formula	symmetry	system	functional	volume [Å³ per atom]	measured
antifluorite Rb₂O	Fm3̄m	-	PBE	27.1	volume 25.52 Å³/atom (diffraction)
ordered Ge₀.₇₅Si₀.₂₅	P3m1	-	Tersoff (force field)	21.9	-
TiNiSi	F4̄3m	at a pressure of 5 GPa	r2SCAN	13.8	TiNiSi (Pnma) at ambient pressure: volume 13.19 Å³/atom (diffraction)
hexagonal La₂O₂S	-	at a pressure of 8 GPa	PBE	18.8	La2O2S (P-3m1) at ambient pressure: volume 19.70 Å³/atom (diffraction)